1. triclinic Li₂ZnTiH₈ (P-1), +1.5% uniaxial strain along [001]: DFT (PBEsol) (remark: doubtful) electron effective mass m* 1.39 m₀
2. orthorhombic perovskite SrZrO₃ (Pnma), -3% uniaxial strain along [010], other dimensions held: DFT (r2SCAN) electron effective mass m* 0.68 m₀
3. ZrSiO4 (Cmmm): DFT (PBEsol) electron effective mass m* 0.57 m₀
4. rhombohedral GaS (R-3m), -1.2% biaxial strain in the (0001) plane: PBE+D3(BJ) electron effective mass m* 0.50 m₀
5. ScGe2TaO6 (Amm2): DFT (r2SCAN) electron effective mass m* 0.57 m₀
6. monoclinic Sc₃InN₄ (C2/m): revTPSS electron effective mass m* 0.36 m₀
7. monoclinic GaB₄P₅ (Cm): GFN1-xTB (tight binding) (remark: doubtful) electron effective mass m* 0.50 m₀
8. tetragonal Hf₃ZrO₈ (I-42m), +1% biaxial strain in the (001) plane: DFT (PBE) electron effective mass m* 0.85 m₀
9. trigonal CdSnPbCl₆ (P312): DFT (PBE) electron effective mass m* 0.38 m₀
10. monoclinic Mg₂SiGeO₆ (Cm), +1.12% shear strain between [010] and [100]: DFT (PBEsol) electron effective mass m* 0.37 m₀
11. trigonal ScYAl₂O₆ (P-3m1), -1% biaxial strain in the (0001) plane: DFT (LDA) electron effective mass m* 0.43 m₀
12. monoclinic Cd₃SSe₂ (Cm), -0.5% uniaxial strain along [001]: DFT (r2SCAN) electron effective mass m* 0.12 m₀
13. antiferrodistortive SrTiO₃, -1% biaxial strain in the (001) plane: AM05+U electron effective mass m* 0.69 m₀; vs experiment: unstrained SrTiO3 (I4/mcm): electron mass 1.5 m_e (single crystal, quantum oscillations)
14. orthorhombic Ca₂LaTaO₆ (Pmm2), at 2 GPa: DFT (PBEsol) electron effective mass m* 0.57 m₀
15. PbGeO2 (P4mm): rev-vdW-DF2 electron effective mass m* 0.29 m₀
16. tetragonal BaFCl (P4/nmm), -1.5% biaxial strain in the (100) plane: PBEsol+D3 electron effective mass m* 0.52 m₀
17. tetragonal Ca₆N₂PSb (P4/mmm): DFT (PBEsol) electron effective mass m* 0.20 m₀
18. orthorhombic Li₂PbHfSe₄ (Pmm2): DFT (PBEsol) (remark: doubtful) electron effective mass m* 0.42 m₀
19. NaAgCl2 (P-3m1), -2.25% biaxial strain in the (0001) plane: GLLB-SC electron effective mass m* 0.47 m₀
20. rhombohedral Ga₅AlN₆ (R3): PBE+D3 electron effective mass m* 0.19 m₀
21. trigonal PbHgS₂ (P3m1): PW91 electron effective mass m* 0.18 m₀
22. trigonal Cs₂RbPb₃I₉ (P-3m1): DFT (PBEsol) electron effective mass m* 0.17 m₀
23. trigonal LaLuSc₂O₆ (P-3m1): DFT (r2SCAN) electron effective mass m* 0.94 m₀
24. tetragonal NaLaTi₂O₆ (P4/mmm): PBE+U (remark: doubtful) electron effective mass m* 0.72 m₀